Q: What does DFT (PBEsol) give for a neutral Ge-on-Bi antisite (site 1 of 2) in a sheet of GeBi2Te4 (28-atom cell)?
A: The height between the outermost atoms is 11.07 Å, the mean outward shift of the defect site's first shell of neighbours is -0.135 Å and the largest shift of a host atom is 0.251 Å.

Q: What does MEAM (force field) give for a (10-10)-oriented surface of wurtzite aluminium nitride (8.1 Å slab)?
A: The surface energy is 1.61 J/m².

Q: What does DFT (r2SCAN) give for N_C (site 1 of 2) in 4H-carborundum (1-in-16 replacement)?
A: The computed widest gap near the Fermi level is 2.072 eV and the computed gap between filled and empty levels is 0.000 eV.
As measured, undoped SiC (4H polytype, P63mc) has a band gap of 3.26 eV.

Task: estimate the DFT (PBEsol) result for a (100)-oriented surface of ThCo2Si2 (space group I4/mmm) (6.0 Å slab).
Answer: net magnetic moment 0.00 μB per atom

Task: estimate the DFT (PBEsol) result for V_Al^0 in ordered Sc0.5Al0.5N (space group Pna2_1) (supercell size: 32 atoms, reference: pure elements) (remark: doubtful).
Answer: formation energy 9.21 eV

Q: What does HSE06@PBE give for a free-standing 2D crystal of ordered MoSe1.25S0.75 (space group Cm) (thickness of 2 layers)?
A: The computed band gap is 1.69 eV.

Task: estimate the DFT (r2SCAN) result for a (10-10)-oriented surface of wurtzite magnesium telluride (7.9 Å slab).
Answer: ionization potential 6.09 eV

Q: What does DFT (PBEsol) give for a (100)-oriented surface of Mo4Re (space group C2/m) (12.7 Å slab)?
A: The density of states within about 0.2 eV of the Fermi level is 0.843 states/eV per atom.

Q: What does WC give for a free-standing 2D crystal of SnPb3TeSSe2 (remark: doubtful)?
A: The ionization potential is 4.35 eV.

Q: What does hybrid DFT (HSE06) give for Si_B in a sheet of boron monophosphide (1-in-16 replacement) (remark: doubtful)?
A: The computed widest gap near the Fermi level is 0.958 eV and the net spin moment of the cell is 1 μB.

Task: estimate the PET-OMAD-S+D3(BJ) (machine-learned potential) result for Y2Al5InN8 (space group R-3m).
Answer: elastic constant C44 128.0 GPa, highest zone-centre vibration of the computed cell 727.9 cm⁻¹, Poisson's ratio (Hill average) 0.222, longitudinal speed of sound in a polycrystal 8.546 km/s, transverse speed of sound in a polycrystal 5.106 km/s and elastic Debye temperature 779.6 K

Q: What does PBE0@PBE give for a sheet of NbS2Cl2 (space group C2/m) (2 layers)?
A: The ionization potential is 6.27 eV.

Task: estimate the DFT (PBE) result for In2H2Cl3F (space group Fmmm).
Answer: formation energy -0.79 eV per atom

Q: What does DFT (PBEsol) give for Rh_Cr in AuCr2GaO4 (space group C2/m) ((001) biaxial strain ε∥ = -1% (ordered-cell indexing), 12.5% Rh) (remark: not the ground state)?
A: The density of states within about 0.4 eV of the Fermi level is 0.243 states/eV per atom, the spin polarisation near the Fermi level is 25.16 %, the net spin moment of the cell is 20.09 μB and the largest spin moment on one atom is 2.265 μB.

Task: estimate the HSE06@PBE result for a (11-20)-oriented surface of wurtzite Si0.5Ge0.5 (space group P6_3mc) (hydrogen-terminated film, 7.8 Å thick).
Answer: ionization potential 5.10 eV

Task: estimate the PET-OMat-S (machine-learned potential) result for Cd2Sn2As3P (space group C2).
Answer: bulk modulus 48 GPa

Task: estimate the RPBE result for SnPbSi4C5Ge (space group Cm) (remark: doubtful: it includes the strain energy of another functional's geometry).
Answer: energy of mixing from Sn2Si4C5Ge and Pb2Si4C5Ge in the Cm structure 74.81 meV/atom

Task: estimate the PW91 result for a free-standing 2D crystal of Mg2Cd2I5Cl3 (remark: doubtful: it includes the strain energy of another functional's geometry).
Answer: energy of mixing from MgCdCl4 and MgCdI4 as such sheets 5.399 meV/atom

Task: estimate the PET-MAD-S 1.6+D3(BJ) (machine-learned potential) result for a free-standing 2D crystal of ordered InSe0.5S0.5 (space group P2_1/m) (1-layer).
Answer: cleavage energy 0.43 J/m²

Q: What does MACE-MPA-0 (machine-learned potential) give for Ag3Al4 (space group C2/m)?
A: The lowest optical phonon at the zone centre (negative if imaginary) is 76.62 cm⁻¹.

Task: estimate the PET-MAD-S 1.6 (machine-learned potential) result for Ga2CS (space group R3m).
Answer: formation energy -0.19 eV per atom

Q: What does DFT (r2SCAN) give for Zr_Hf in strontium hafnium oxide (space group Pnma) (1-in-8 replacement)?
A: The substitution energy is 0.29 eV.

Q: What does DFT (PBEsol) give for a (110)-oriented surface of SrZn2N2 (space group P2/m) (10.2 Å slab)?
A: The ionization potential is 3.26 eV.

Task: estimate the DFT (r2SCAN) result for VWGe2Si2 (space group P4/mmm).
Answer: formation energy -0.13 eV per atom